Simulation summary

With r²SCAN, we obtain for Sc2GaN3 [P-3m1] (+2.4% (0001) biaxial strain) an average volume per atom of 11.1 Å³/atom. Calculations on Co2Pt3PdSi3 [Amm2] with GGA-PBEsol yield an average volume per atom of 13.4 Å³/atom. Calculations on Hg3S2Se [P-3m1] with GGA-PBE (remark: doubtful) yield a DOS near EF (about ±0.2 eV) of 0.457 states/eV per atom. Calculations on LuTaO4 [P1] with MACE-MPA-0 (machine-learned potential) yield an average volume per atom of 12.8 Å³/atom. In the lab, LuTaO4 (P2/c) shows a volume of 11.92 Å³/atom (diffraction). Calculations on shandite Co3In2S2 (under +2.25% shear between [0001] and [11-20]) with BLYP yield a DOS near EF (about ±0.2 eV) of 0.888 states/eV per atom, an energy difference ΔE with respect to the unstrained lattice of 0.935 meV/atom and a shear stress of 0.773 GPa. Calculations on ZrTiN2 [P4/mmm] with GGA-PBEsol yield an average volume per atom of 10.7 Å³/atom. With SevenNet-l3i5 (machine-learned potential), we obtain for β-Ta [P4_2/mnm] (uniaxial strain ∥ [001]: -1%) an energy difference ΔE with respect to the unstrained lattice of 0.670 meV/atom and a uniaxial stress (tension positive) of -1.089 GPa. With r²SCAN, we obtain for rock-salt PbS (uniaxially strained by +2.4% along [001], zero transverse strain) an energy difference ΔE with respect to the unstrained lattice of 6.110 meV/atom and a uniaxial stress (tension positive) of 2.979 GPa. With PET-MAD-S 1.6 (machine-learned potential), we obtain for In7GaGeSe7 [P3m1] (remark: doubtful: it includes the strain energy of another functional's geometry) a formation energy from the elements of -0.49 eV atom⁻¹. With PBE+U, we obtain for CsFeZrO4 [Imm2] an average volume per atom of 22.2 Å³/atom. Calculations on Tb3Ni6Al2 [Im-3m] with GGA-PBE yield a formation energy from the elements of -0.55 eV atom⁻¹. With GGA-PBE, we obtain for YSc2InN4 [P2/m] a theoretical smallest direct gap of 0.775 eV. Calculations on Cs2PbSnBr6 [P4/mmm] with PBE0 yield a theoretical smallest direct gap of 2.463 eV. With MACE-MPA-0 (machine-learned potential), we obtain for NbPS [Immm] (uniaxially strained by +1.5% along [100], zero transverse strain) an energy difference ΔE with respect to the unstrained lattice of 1.976 meV/atom and a uniaxial stress (tension positive) of 2.542 GPa. With GGA-PBEsol, we obtain for FeTaO4 [F222] (remark: doubtful: it includes the strain energy of another functional's geometry) a formation energy from the elements of -2.29 eV atom⁻¹. Calculations on Mg5Zn3S7Se [P3m1] with PET-OMat-S (machine-learned potential) yield a lowest optical phonon frequency at Γ (imaginary shown as negative) of 29.99 cm^-1. Calculations on 1T-SnSe2 [P-3m1] with PBE+D3(BJ) yield an average volume per atom of 25.6 Å³/atom. Measurements on it find a volume of 25.64 Å³/atom (diffraction). Calculations on Hf2ZrAl [Pmm2] (-1.6% (010) biaxial strain) with GGA-PBEsol yield an a-axis lattice constant of 3.046 angstrom, a lattice constant b of 5.029 angstrom, a c-axis length of 5.208 angstrom, a ρ_calc of 9.891 g cm⁻³, a ⟨dNN⟩ of 2.975 angstrom and a shortest Zr–neighbor distance in the first coordination shell of 2.977 angstrom. With GGA-PBEsol, we obtain for Ta2NbWCo12 [I4/mmm] (+0.8% (001) biaxial strain) an average volume per atom of 11.6 Å³/atom. With MACE-MPA-0 (machine-learned potential), we obtain for Pb2ZrTiO6 [Pmm2] (remark: doubtful: it relaxed to a cell whose proportions differ from the given one's by over 8%) a G_VRH of 24.08 GPa, a Hill Young's modulus EH of 64.12 GPa, a ν (Hill average) of 0.332, a polycrystalline longitudinal sound velocity of 3.612 km/s, a transverse sound velocity vt of the polycrystalline aggregate of 1.813 km/s and a θD from the mean sound velocity of 247.0 K. In experiments on PbZr0.5Ti0.5O3 (alloy), the shear modulus is 30 GPa (ceramic, sample possibly porous). Calculations on RhCo2 [P-3m1] with GGA-PBEsol yield a net magnetic moment μ of 1.31 Bohr magnetons per atom. With GGA-PBEsol, we obtain for WRuO4 [P-42_1m] an a-axis lattice constant of 4.763 angstrom, a c-axis length of 5.681 angstrom, a ρ_calc of 8.990 g cm⁻³ and a ⟨dNN⟩ of 1.938 angstrom. Calculations on MnCoPtNi [Pmm2] (+1% (100) biaxial strain) with GGA-PBEsol yield a theoretical electronic band gap of 0.00 eV. Calculations on TiVO4 [Cmmm] (+3% (001) biaxial strain) with LDA yield a theoretical electronic band gap of 0.00 eV. With PET-OMAD-S (machine-learned potential), we obtain for Ga3AlN3P [P3m1] a lowest optical phonon frequency at Γ (imaginary shown as negative) of 81.64 cm^-1. With r²SCAN, we obtain for Li2ZnOSe [P4/mmm] a hole conductivity effective mass (directional harmonic mean) of 0.352 m₀. Calculations on MgGeO3 [R32] with rigid-ion Morse (force field) (remark: without LO-TO splitting) yield a highest Γ-point phonon frequency of 847 cm^-1. Measurements on MgGeO3 (R-3) find a highest zone-centre phonon of 722 cm⁻¹ (powder, Raman and infrared spectroscopy). Calculations on HfTi2W3N6 [P3m1] (-2% (0001) biaxial strain) with r²SCAN yield a theoretical electronic band gap of 0.00 eV. With GGA-PBEsol, we obtain for Sr2ZrSnO6 [I4/m] (+2% biaxial strain in the (110) plane, other dimensions held) (remark: doubtful) a hole conductivity effective mass (directional harmonic mean) of 1.998 m₀. Calculations on Al2PAs [R3m] (-1.5% uniaxial strain along [0001]) with GGA-PBE yield a lowest optical phonon frequency at Γ (imaginary shown as negative) of 87.94 cm^-1, a mean clamped-ion dielectric constant of 8.761, a mean long-wavelength refractive index of 2.960 and a Δn (ne − no) of -0.024. With GGA-PBEsol, we obtain for theta-TaN a ρ_calc of 15.23 g cm⁻³, a ⟨dNN⟩ of 2.216 angstrom, an a-axis lattice constant of 2.924 angstrom, a c-axis length of 2.871 angstrom and a mean bond length between the Ta site and its 6 nearest neighbours of 2.216 angstrom. Experimentally, it has a = 2.934, c = 2.883 Å (powder XRD refinement). Experimentally, TaN (phase not stated) has a density of 13.8 g/cm³ (given as specific gravity). With r²SCAN, we obtain for MoPAs [Cm] a shortest Mo–neighbor distance in the first coordination shell of 2.483 angstrom and a longest Mo bond length in the first coordination shell of 3.249 angstrom.